* β-disodium disulfide (P6₃/mmc, no. 194), (0001) plane strained biaxially by +1%, remaining dimensions unchanged: PBEsol (remark: without LO-TO splitting) maximum zone-center phonon frequency (no LO-TO splitting) 441 1/cm; vs experiment: unstrained NaS (P63/mmc): highest zone-centre phonon = 450 cm⁻¹ (powder, Raman)
* hafnium zirconate (P2₁/m, no. 11): PBE a 6.370 angstrom, b lattice parameter 3.607 angstrom, lattice parameter c 6.373 angstrom, calculated density 8.112 g/cm^3, mean nearest-neighbor separation 2.069 angstrom, conventional-cell β 111.1 °
* WReS₄ (P2₁/m, no. 11), at p = 6 GPa: vdW-DF-cx theoretical energy gap 0.0 eV
* GaAl₆N₇ (R3m, no. 160): PBE theoretical direct gap Eg,dir 3.247 eV
* Ga₂PAs (C2, no. 5): MS2 (remark: doubtful: it includes the strain energy of another functional's geometry) formation enthalpy -0.4 eV per atom
* thorium hexaboride (Pm3̄m, no. 221), (001) biaxial strain, ε = +1.6%: r²SCAN+SOC theoretical energy gap 0.0 eV; vs experiment: unstrained ThB6 (CaB6 type, Pm-3m): band gap = 0 eV (a metal, no gap)
* WNiAl3 (I4mm), at 2.5 GPa: rev-vdW-DF2 density of states N(E) averaged over approximately EF ± 0.2 eV 0.627 states/eV per atom
* K2MnO3 (Cmcm): PBE+U formation enthalpy -1.8 eV per atom